Calculated properties

[HISS] T′-CuLa2O4, (100) in-plane biaxial strain of -2.25%: volume = 13.9 Å³/atom; vs observed: unstrained CuLa2O4 (Cmce): volume 13.63 Å³/atom (diffraction)
[SCAN] AlC2Hf in P4/mmm, [001] axis strained uniaxially by +2.4%: volume = 11.4 Å³/atom
[HSE] B2CoFe3 in Fmm2: volume = 9.4 Å³/atom
[r²SCAN] Ag3CuGe2Se2Te4 in P1: volume = 28.2 Å³/atom
[SOGGA] AgAl6CuNi4 in C2/m: volume = 12.5 Å³/atom
[r²SCAN] BrCaI2K in P1: volume = 42.3 Å³/atom
[GGA-PBEsol] ScZrAg4 in P4/mmm: volume = 18.1 Å³/atom
[r²SCAN] HfO2 in P42/nmc: volume = 10.9 Å³/atom; vs observed: HfO2 (P21/c): volume 11.53 Å³/atom (diffraction)
[GGA-PBEsol] CdHgMg2S5Zn in Cm: volume = 22.7 Å³/atom
[MS-PBEl] B2 AlCo, (111) in-plane biaxial strain of +3%: volume = 11.9 Å³/atom
[GGA-PBEsol] BeSe3Te2Zn4 in Imm2: volume = 23.3 Å³/atom
[PBE0-1/3] kesterite Cu2Se4SnZn in I-4: volume = 23.3 Å³/atom; vs observed: Cu2Se4SnZn (I-42m): volume 22.93 Å³/atom (diffraction)
[r²SCAN] CrIr5 in Cmmm: volume = 13.9 Å³/atom
[GGA-PBEsol] antiperovskite AgMn3N (remark: not the ground state): volume = 11.4 Å³/atom; vs observed: volume 12.99 Å³/atom (diffraction)
[PET-OMat-S (machine-learned potential)] MgZnGa4O8 in F-43m: volume = 10.8 Å³/atom
[r²SCAN] InNY3 in Pm-3m: volume = 22.3 Å³/atom
[r²SCAN] SiSn in P6_3mc: volume = 27.2 Å³/atom
[HSE03] Zr3C2Si in P63/mmc: volume = 15.0 Å³/atom
[PET-OMAD-S (machine-learned potential)] BCu2InS4 in I-4: volume = 17.1 Å³/atom
[PET-OMAD-S (machine-learned potential)] PdRuSi in F-43m: volume = 14.5 Å³/atom
[SevenNet-l3i5+D3(BJ) (machine-learned potential)] GaH4Rb in F-43m: volume = 16.9 Å³/atom
[CAM-B3LYP] stannite Ag2S4SnZn, (001) in-plane biaxial strain of +1%: volume = 23.7 Å³/atom
[PET-OMAD-S (machine-learned potential)] BrCa2N in R-3m: volume = 19.8 Å³/atom
[r²SCAN] AgBS2 in C2/m: volume = 18.0 Å³/atom
[PET-MAD-S 1.6 (machine-learned potential)] AgBiGa2Se2 in I-4m2: volume = 27.5 Å³/atom
[GGA-PBEsol] CHfZr3 in Pm-3m: volume = 19.0 Å³/atom
[PET-OMat-S (machine-learned potential)] AsGePZn in R3m: volume = 22.2 Å³/atom
[DFT-LDA] CuPd3 in P6_3/mmc: volume = 13.5 Å³/atom
[HSE] CaMoO6Pb2 in C2/m: volume = 14.2 Å³/atom
[GGA-PBEsol] AlCu2GaO4 in Pnnm: volume = 10.4 Å³/atom
[MEAM (force field)] MoPt2 in Immm, -1% uniaxial strain along [010]: volume = 14.8 Å³/atom; vs observed: unstrained MoPt2 (Immm): volume 15.06 Å³/atom (diffraction)
[r²SCAN] La2Rh4NiPdB2 in I4/mmm, +3% uniaxial strain along [001]: volume = 15.5 Å³/atom